DFT results

tungsten mononitride (P63mc, No. 186) by GGA-PBEsol → atomic volume 11.5 Å³ per atom; vs measured: WN (P-6m2): volume 10.23 Å³/atom (diffraction)
monoclinic gallium oxide by MACE-MPA-0+D3(BJ) (machine-learned potential) → atomic volume 10.7 Å³ per atom; vs measured: volume 10.44 Å³/atom (273 K, diffraction)
lithium tungstate (Fd-3m, No. 227) by GGA-PBEsol → ΔEf -2.27 eV/atom; vs measured: Li2WO4 (R-3): formation enthalpy -1603 kJ/mol
Ga3NAsSb (P3m1) by GGA-PBEsol → lattice parameter along the a axis 3.842 angstrom, lattice parameter c 19.21 angstrom, theoretical density 5.679 g/cm3, average nearest-neighbor distance 2.252 angstrom
SbIn2Bi3 (P-6m2, No. 187), (10-10)-plane biaxial strain: +3%, cell clamped out of plane by GGA-PBE → average nearest-neighbor distance 3.214 angstrom, shortest bond length from Sb to its first coordination sphere 3.227 angstrom, longest Sb–neighbour distance in the first coordination sphere 3.254 angstrom
AlIn2Sb2As (Imm2, No. 44) by r²SCAN → atomic volume 30.7 Å³ per atom
orthorhombic CaCl2 (Pnnm) by WC (remark: without LO-TO splitting) → highest optical phonon frequency at Γ 246 cm^-1
Ta2Fe2CaO9 (Cmc21, No. 36) by PBE+U → ΔEf -2.78 eV/atom
tungsten triselenide (P6/mmm, No. 191) by vdW-DF-cx → DOS within ~0.4 eV of EF 0.742 states/eV per atom
Pt2Mn3Re3 (Amm2, No. 38) by PET-OMat-S (machine-learned potential) → ΔEf -0.15 eV/atom
Mg3TiNi2 (Fd-3m) by GGA-PBE → lattice parameter along the a axis 11.61 angstrom; vs measured: a = 11.618 Å (X-ray powder diffraction)
Al4SbPAs2 (Pm, No. 6), under uniaxial strain of +1.5% in the [001] direction, other dimensions fixed by PBEsol+D3(BJ) → theoretical band gap 0.52 eV
Mn2SrAs2 (P-3m1, No. 164), (0001) biaxial strain, ε = +2% by r²SCAN (remark: not the ground state) → DOS within ~0.2 eV of EF 0.941 states/eV per atom, DOS spin polarization near EF -40.62 %, highest spin magnetic moment among all atomic sites 3.876 μ_B; vs measured: unstrained Mn2SrAs2 (trigonal CaAl2Si2-type, P-3m1): ordered moment 3.6 μB (for Mn, neutron diffraction)
ordered InSe0.75S0.25 (P-3m1, No. 164), P-3m1-type order, 17% pairs of dissimilar atoms by rev-vdW-DF2 → theoretical band gap 0.28 eV
TiSiC2 (R3m, No. 160) by r²SCAN → directional harmonic mean hole mass ⟨1/mh*⟩⁻¹ 1.367 m₀
InRuZrMg (P4mm, No. 99), uniaxial strain ∥ [110]: -1.5% by GGA-PBEsol → DOS within ~0.2 eV of EF 0.533 states/eV per atom, Fermi velocity averaged over the Fermi surface 4.104 10⁵ m/s, E_strained − E_unstrained 1.945 meV atom⁻¹, axial stress under uniaxial loading (tensile positive) -1.873 GPa
HfPtTe4 (P2/m) by PBE+D3(BJ) → DOS within ~0.2 eV of EF 0.379 states/eV per atom
VMn2BiO7 (Cm, No. 8), (001)-plane biaxial strain: +2%, cell clamped out of plane by GGA-PBE → average nearest-neighbor distance 1.871 angstrom, shortest bond length from Mn to its first coordination sphere 1.913 angstrom, longest Mn–neighbour distance in the first coordination sphere 2.172 angstrom
Ta2AgS4, nanosheet by GGA-PBEsol → theoretical band gap 0.00 eV
ordered MoS0.25Se1.75 (Pm, No. 6), uniaxial strain ∥ [100]: -2.4% by rVV10 (remark: doubtful) → CBM effective mass 0.48 m₀
potassium hexafluoromanganate(IV) (Fm-3m, No. 225) by HSE06 → magnetization M 0.33 μB/atom
AuCoZr4 (I422, No. 97) by GGA-PBEsol → theoretical band gap 0.00 eV
Hf2SnBaO6 (Pmm2, No. 25), (001) biaxial strain, ε = +1.6% by GGA-PBEsol (remark: doubtful) → CBM effective mass 0.89 m₀
VCu2LaBa2O8 (P4/mmm, No. 123) by r²SCAN → theoretical density 6.614 g/cm3, average nearest-neighbor distance 2.088 angstrom, lattice parameter along the a axis 3.911 angstrom, lattice parameter c 11.81 angstrom, mean bond length between the V site and its 6 nearest neighbours 1.910 angstrom